{"compound": "Co2Zn11", "space_group": "I-43m", "system": "neutral Co-on-Zn antisite (site 1 of 3), 26-atom cell, Zn-rich", "method": "DFT (PBEsol)", "defect formation energy [eV]": 0.8}
{"compound": "TiTaGe2Si2", "space_group": "C2", "system": "(100) surface, 6.4 Å film", "method": "DFT (PBEsol)", "density of states within about 0.2 eV of the Fermi level [states/eV per atom]": 0.555}
{"compound": "HfSiO4", "space_group": "Cmmm", "system": "P_O (next to 1 Si), doped with 12.5% phosphorus", "method": "HSE06+D3(BJ)-ATM", "remark": "doubtful", "calculated widest gap near the Fermi level [eV]": 0.755, "expt.": "undoped HfSiO4 (amorphous): band gap 6.0 eV"}
{"compound": "cinnabar CdTe(10-10) surface", "space_group": "P3121", "system": "17.0-Å-thick slab", "method": "DFT (PBEsol)", "ionization energy [eV]": 4.6, "expt.": "CdTe (F-43m): ionisation energy 5.9 eV (photoemission threshold)"}
{"compound": "GeSe2(110) surface", "space_group": "Pa-3", "system": "9.6-Å-thick slab", "method": "DFT (PBEsol)", "ionization energy [eV]": 4.5}
{"compound": "TaP(11-20) surface", "space_group": "P-6m2", "system": "11.5-Å-thick slab", "method": "PET-OMat-S (machine-learned potential)", "surface energy [J/m2]": 2.4}
{"compound": "TlAlPAs", "space_group": "R3m", "system": "Ti substituting for Tl (next to 1 As and 3 P), 1 in 8", "method": "r2SCAN meta-GGA", "net spin moment of the cell [μB]": 0.934, "largest spin moment on one atom [μB]": 0.641}
{"compound": "Rb5Sr2Bi3(100) surface", "space_group": "I4/mmm", "system": "5.9-Å-thick slab", "method": "PET-OMAD-S (machine-learned potential)", "surface energy [J/m2]": 0.2}
{"compound": "ordered Sn0.25Si0.25Ge0.5(11-20) surface", "space_group": "R3m", "system": "H-capped slab of thickness 6.2 Å", "method": "DFT (PBEsol)", "distance between the film's outermost nuclei other than H [Å]": 4.279, "shortest distance between two atoms other than H [Å]": 2.396}
{"compound": "ordered Ga0.5Al0.5Sb", "space_group": "R3m", "method": "DFT (PBE)", "lattice constant a [Å]": 4.395, "lattice constant c [Å]": 21.51, "density [g/cm³]": 4.709, "mean distance to the nearest neighbour [Å]": 2.690, "shortest distance between two atoms [Å]": 2.689}
{"compound": "Li2VO2F", "space_group": "C2/m", "method": "r2SCAN meta-GGA", "energy of formation [eV/atom]": -2.7}
{"compound": "Pb3Zr2TiO9", "space_group": "P3m1", "method": "HSE06 hybrid DFT", "calculated band gap [eV]": 4.1}
{"compound": "anatase-type SnO2(100) surface", "system": "8.0-Å-thick slab", "method": "DFT-LDA", "electron affinity [eV]": 5.6, "expt.": "SnO2 (P42/mnm): electron affinity 4.8 eV"}
{"compound": "Hf12CoAgBi4", "space_group": "P-62m", "method": "WC", "remark": "doubtful: it includes the strain energy of another functional's geometry", "energy of mixing from Hf6CoBi2 and Hf6AgBi2 in the P-62m structure [meV/atom]": -29.09}
{"compound": "LaN3O6", "space_group": "R3m", "system": "C_N, doped with 6.67% carbon", "method": "PBEsol+D3", "remark": "doubtful", "net spin moment of the cell [μB]": 0.001, "largest spin moment on one atom [μB]": 0.001}
{"compound": "TiSi3O8", "space_group": "P2/m", "system": "Yb substituting for Ti, 1 in 4", "method": "DFT (PBEsol)", "lattice constant a [Å]": 4.308, "lattice constant b [Å]": 2.758, "lattice constant c [Å]": 8.739, "mean distance from the doped site to its 6 nearest neighbours [Å]": 2.103, "change in volume per atom [%]": 2.254}
{"compound": "MgSiN2(11-20) surface", "space_group": "P3m1", "system": "6.2-Å-thick slab", "method": "DFT (PBEsol)", "surface energy [J/m2]": 1.1}
{"compound": "AlGa3Sb3Bi", "space_group": "Pmm2", "method": "DFT (PBEsol)", "transverse speed of sound in a polycrystal [km/s]": 2.145, "elastic Debye temperature [K]": 230.1}
{"compound": "LuTaO4", "space_group": "P2/c", "method": "DFT (PBE)", "lattice constant a [Å]": 4.982, "lattice constant b [Å]": 5.736, "lattice constant c [Å]": 5.222, "density [g/cm³]": 9.360, "mean distance to the nearest neighbour [Å]": 1.972, "β of the conventional cell [°]": 93.19, "expt.": "a = 5.237, b = 5.424, c = 5.058 Å (M'-type fergusonite, P2/a, ceramic, P2/a setting, powder XRD, on the paper's own axes); LuTaO4 (phase not stated): density 9.75 g/cm³"}
{"compound": "otavite (CdCO3)", "space_group": "R-3c", "method": "r2SCAN meta-GGA", "calculated widest gap near the Fermi level [eV]": 3.416, "calculated gap between filled and empty levels [eV]": 3.416}
{"compound": "Cu2ZrP2(0001) surface", "space_group": "P-3m1", "system": "18.2-Å-thick slab", "method": "vdW-DF-C09", "work function [eV]": 4.7}
{"compound": "AgNbO3", "space_group": "R-3", "method": "PET-OMAD-S (machine-learned potential)", "volume [Å³/atom]": 13, "expt.": "AgNbO3 (Pbcm): volume 12.15 Å³/atom (292 K, diffraction)"}
{"compound": "ordered Hf0.5Zr0.5S2", "space_group": "P-3m1", "system": "neutral V_S (next to 3 Hf), 24-atom host supercell", "method": "SCAN", "remark": "doubtful: the moment doesn't fit the electron count, so bands are partly filled on this k-mesh", "calculated widest gap near the Fermi level [eV]": 0.428, "calculated gap between filled and empty levels [eV]": 0.000}
{"compound": "FePd3(110) surface", "space_group": "Pmmm", "system": "6.7-Å-thick slab", "method": "DFT (PBE)", "work function [eV]": 5.0}
{"compound": "AlB3N2P2", "space_group": "Imm2", "method": "DFT (PBE)", "remark": "doubtful", "hole mass (harmonic mean over directions) [m_e]": 0.927}
{"compound": "MnP-type IrSi", "method": "r2SCAN meta-GGA", "density of states within about 0.2 eV of the Fermi level [states/eV per atom]": 0.370}
{"compound": "Ta2MoReS8", "space_group": "Cm", "system": "sheet, 1 layer", "method": "r2SCAN+rVV10", "calculated band gap [eV]": 0.0}
{"compound": "GaP", "system": "slab model of the (110) surface, film thickness ~8 Å", "method": "DFT (PBEsol)", "lattice constant a [Å]": 3.845, "lattice constant b [Å]": 5.437, "mean distance to the nearest neighbour [Å]": 2.330, "height between the outermost atoms [Å]": 6.210}
{"compound": "TiNbGe2", "space_group": "Cmmm", "method": "PET-OMAD-S (machine-learned potential)", "remark": "without LO-TO splitting", "top optical phonon [cm-1]": 295}
{"compound": "W3MoSe5Te3", "space_group": "P3m1", "system": "neutral Te-on-W antisite (site 2 of 3), 36-atom cell, from the pure elements", "method": "PET-OMAD-S (machine-learned potential)", "remark": "doubtful: it includes the strain energy of another functional's geometry", "defect formation energy [eV]": 3.0}
{"compound": "FeCo2(0001) surface", "space_group": "P-3m1", "system": "6.2-Å-thick slab", "method": "DFT (PBEsol)", "net moment [μB/atom]": 2.1}
{"compound": "ordered CrOBr0.5Cl0.5", "system": "isolated sheet", "method": "r2SCAN meta-GGA", "electron affinity [eV]": 4.7}